Computed values

We ran r²SCAN on tetragonal K<sub>4</sub>Sr<sub>2</sub>Sb<sub>2</sub>O (I4/mmm, No. 139) and found that its V/N is 30.5 A^3/atom.
We ran r2SCAN+D3 on NbAs2S2 (P-3m1) and found that its V/N is 21.1 A^3/atom.
When 2H-WSeS is calculated with HSE06, the computed minimum direct band gap is 2.14 eV. In the lab, WSeS (alloy, P63/mmc) shows an optical gap of 1.77 eV (1 layer, micro-photoluminescence peak).
We ran r²SCAN on KCuO2 (Cmcm) and found that its ΔH<sub>f</sub> is -1.14 eV/atom.
We ran r²SCAN on trigonal HfZrN<sub>2</sub>Se (P-3m1, No. 164) (temperature: 300) and found that its isotopically pure average lattice thermal conductivity at 300 K (r2SCAN, BTE) is 14.11 W/(m·K), its four-phonon scattering fraction for heat-carrying modes at 300 K from the Boltzmann transport equation with r2SCAN is 5 % and its Λ at κ<sub>cum</sub>/κ<sub>L</sub> = 0.5 (r2SCAN phonon BTE, 300 K) is 36.1 nm.
When trigonal Tl<sub>2</sub>CoPt<sub>3</sub>Se<sub>6</sub> (P-3m1, No. 164) is calculated with r²SCAN, the twice the first moment of the Eliashberg function α²F(ω) in r2SCAN is 86 meV² and the r2SCAN logarithmically averaged phonon energy ħω_log is 10.3 meV.
When Sr2ZnN2 (I4/mmm) is calculated with r2SCAN+rVV10, the ΔH<sub>f</sub> is -0.77 eV/atom.
We ran r2SCAN+rVV10 on monoclinic Be<sub>2</sub>BP<sub>5</sub>O<sub>16</sub> (P2, No. 3) and found that its net magnetization is 0.00 μB per atom.